Computed values

Compound & Space group & Case & Method & Remark & Volume [Å3/atom] & lab value \\
\hline
TlNO₂ & P3₁21, trigonal & -1.2% biaxial strain in the (0001) plane & HSE06 & - & 17.3 & - \\
Rh-Sn compound RhSn₂ & Cmce, orthorhombic & +2% biaxial strain in the (010) plane & r²SCAN & - & 21.0 & unstrained RhSn2 (I4/mcm): volume = 19.37 Å³/atom (diffraction) \\
mercury thallium lead bromide (HgTl₂PbBr₄) & C2/m, monoclinic & - & SevenNet-l3i5 (machine-learned potential) & doubtful: it relaxed to a cell whose proportions differ from the given one's by over 8% & 38.8 & - \\
Ba-Ag-Mg-Al compound Ba₂AgMg₄Al₃ & P-4m2, tetragonal & - & HSE06 & - & 27.7 & - \\
Ni-Au-Cu-Sn compound Ni₃AuCu₂Sn₂ & Amm2, orthorhombic & +1% uniaxial strain along [001] & SevenNet-l3i5 (machine-learned potential) & - & 14.6 & - \\
Mn-Fe-Pt compound Mn₃FePt₄ & P4/mmm, tetragonal & - & PET-OMat-S (machine-learned potential) & not the ground state & 14.7 & - \\
Ru-Cu-Al compound Ru₄Cu₃Al₃ & Cm, monoclinic & +1.6% biaxial strain in the (001) plane & PET-OMat-S (machine-learned potential) & - & 13.4 & - \\
scandium selenide (Sc₂Se₃) & Fddd, orthorhombic & +1% biaxial strain in the (001) plane & PET-OMAD-S (machine-learned potential) & - & 23.6 & - \\
NbZrSTe₃ & P3m1, trigonal & - & rVV10 & - & 27.3 & - \\
tungsten arsenide (WAs₂) & C2/m, monoclinic & +2.4% biaxial strain in the (100) plane & SCAN & - & 17.1 & - \\
Sb₂Te₃ & R-3c, rhombohedral & - & PBEsol & - & 34.9 & Sb2Te3 (R-3m): volume = 31.24 Å³/atom (diffraction) \\
TiRu6Al5 & Cmmm & - & PBEsol & - & 13.4 & - \\